SevenNet-l3i5 (machine-learned potential) gives InBiO₄ in Cmmm, no. 65 a ΔEf of -1.1 eV atom⁻¹.
DFT-HSE06 gives SnGeSSe in Pmmn, no. 59 (at a pressure of 0.5 GPa) (remark: doubtful: it relaxed to a cell whose proportions differ from the given one's by over 8%) a mean atomic volume of 25 Å^3/atom.
r²SCAN+SOC gives moncheite (platinum ditelluride) (+1% uniaxial strain parallel to [11-20]) a mean atomic volume of 26 Å^3/atom. As measured, unstrained PtTe2 (P-3m1) has a volume of 24.43 Å³/atom (diffraction).
DFT-PBEsol predicts that MgCdS2 in I41/amd has a calculated band gap Eg of 0.8 eV.
PET-OMAD-S+D3(BJ) (machine-learned potential) gives In₂GaAl₃P₆ in P-4m2, no. 115 a lowest q = 0 optical phonon frequency ν_opt (minus sign if imaginary) of 50.21 1/cm, a mean κ_lat (T = 300 K) of 25.09 W/m·K, a phonon thermal conductivity perpendicular to the c-axis at room temperature of 29.08 W/m·K, a lattice thermal conductivity in the c direction at room temperature of 17.11 W/m·K and an isotropic average of the lattice thermal conductivity tensor at room temperature in the absence of isotopic disorder of 25.23 W/m·K.
PET-MAD-S 1.6 (machine-learned potential) gives Ti2Rh in I4/mmm (+1% biaxial strain in the (100) plane, other dimensions held) (remark: without LO-TO splitting) a maximum zone-center phonon frequency (no LO-TO splitting) of 323 1/cm.
DFT-r2SCAN gives Pb₃MgPtTe₅ in R3m, no. 160 a density of 8.206 g cm⁻³, a mean nearest-neighbor separation of 3.016 Å, a unit-cell parameter a of 4.315 Å, a c-axis length of 55.69 Å and a mean distance between the platinum site and the 6 closest atoms of 2.815 Å.
DFT-PBEsol gives Ba₂SrCu₃O₆ in C2/m, no. 12 ((100) in-plane biaxial strain of +1.6%) a mean atomic volume of 14 Å^3/atom.